First-principles data

PBEsol run on tetragonal CaMgPH (P4/nmm) finished: cell volume per atom = 16.9 Å3/atom
rev-vdW-DF2 run on monoclinic W2MoS4Te2 (Cm), isolated sheet, layer count 2 finished: hole effective mass m_h* harmonically averaged over directions = 2.118 m_0
LDA (VWN) run on cubic LaYAgZn (110) surface (F-43m), 15.5 Å slab finished: D(E) averaged from about 0.2 eV below to about 0.2 eV above E_F = 1.078 states/eV per atom
r2SCAN run on Sr2Cu (I4/mcm), (100) surface, 11.4 Å film finished: D(E) averaged from about 0.2 eV below to about 0.2 eV above E_F = 0.787 states/eV per atom
r2SCAN run on A15 Nb3Sn (Pm-3n), In substituting for Nb, 1 in 24 finished: D(E) averaged from about 0.4 eV below to about 0.4 eV above E_F = 0.871 states/eV per atom
HSE06 run on tetragonal Sc5Co4Ga (110) surface (P4/mmm), 4.4 Å slab (remark: doubtful) finished: vacuum work function = 3.39 eV
PBEsol run on Cs2TaBr4I2 (I4/mmm) finished: bulk modulus B = 12 GPa
r2SCAN run on tetragonal Sr2Ti2O5 (P4/mmm), point defect Vac_O⁰ (site 1 of 2), 36-atom cell, μ_i = μ_i(pure element) finished: E_f = 5.51 eV
r2SCAN-L run on BaOsCoO6 (P312), neutral H interstitial, 27-atom cell finished: net magnetic moment of the simulation cell (spin only) = 4 μB, max. atomic spin moment m_s = 1.148 μB
HSE06 run on orthorhombic YRh2NiSi2 (Imma), point defect Vac_Y⁰, 36-atom supercell finished: D(E) averaged from about 0.4 eV below to about 0.4 eV above E_F = 0.261 states/eV per atom
PBEsol run on fluorite calcium fluoride (311) surface, 11.5 Å slab finished: ionization energy = 7.31 eV; vs experiment: CaF2 (Fm-3m): ionisation energy 11.96 eV (printed as work function, Fermi energy plus half the gap)
HSE06 run on rhombohedral beta-CuCNS finished: calculated maximum gap around the Fermi energy = 3.441 eV, calculated energy separation between the highest filled and lowest empty states = 3.441 eV; vs experiment: band gap 3.6 eV (beta, hexagonal (rhombohedral), powder, UV-visible absorption)
HISS+SOC run on SrBeSbH (P3m1), (11-20) surface, 12.6 Å film finished: ionization energy = 4.62 eV
r2SCAN+SOC run on orthorhombic K3F2Br (100) surface (Immm), 4.3 Å slab finished: calculated E_g (direct) = 4.749 eV
LDA run on tetragonal MnCoS2 (P-4m2), isolated sheet, layer count 3 finished: calculated E_g = 0.00 eV
SevenNet-0 (machine-learned potential) run on trigonal HgZn3STe3 (11-20) surface (P3m1), 10.6 Å slab finished: γ_surf = 0.05 J/m^2
mBEEF run on CdSnBi2 (I-42d), (110) surface, 4.7 Å film finished: electron affinity χ = 4.30 eV
HSE06 run on FePt2Ni8, (100) slab, approximately 12 Å thick, indexed in the ordered unit cell, with Co on the outermost Pt sites finished: magnetic moment per atom = 1.14 μ_B/atom
PBEsol+SOC run on FeRhNi2 (I4/mmm), (100) surface, 3.6 Å film finished: calculated E_g = 0.00 eV
HSE06 run on ferroelectric lithium niobate (R3c), point defect Re_Li, 1 of 14 replaced finished: calculated maximum gap around the Fermi energy = 2.297 eV, calculated energy separation between the highest filled and lowest empty states = 2.175 eV; vs experiment: undoped LiNbO3 (R3c): band gap 4.0 eV (approximate)
SCAN+rVV10 run on orthorhombic Ca2ZrO4 (010) surface (Pbam), 9.8 Å slab finished: electron affinity χ = 1.33 eV
PBEsol run on B2 NiAl (Pm-3m), Cr substituting for Ni, 12.5% Cr finished: D(E) averaged from about 0.4 eV below to about 0.4 eV above E_F = 0.446 states/eV per atom, degree of spin polarisation around E_F = -7.05 %, net magnetic moment of the simulation cell (spin only) = 0.814 μB, max. atomic spin moment m_s = 0.774 μB
PET-OMat-S+D3(BJ) (machine-learned potential) run on inverse spinel magnesium indium oxide (Imma), point defect Cd_In (6-fold site), 1 of 8 replaced finished: substitution energy E_sub = 2.90 eV
r2SCAN run on NbO-type molybdenum mononitride, point defect B_i⁰, 24-atom supercell finished: maximum atomic displacement in the host lattice = 0.243 Å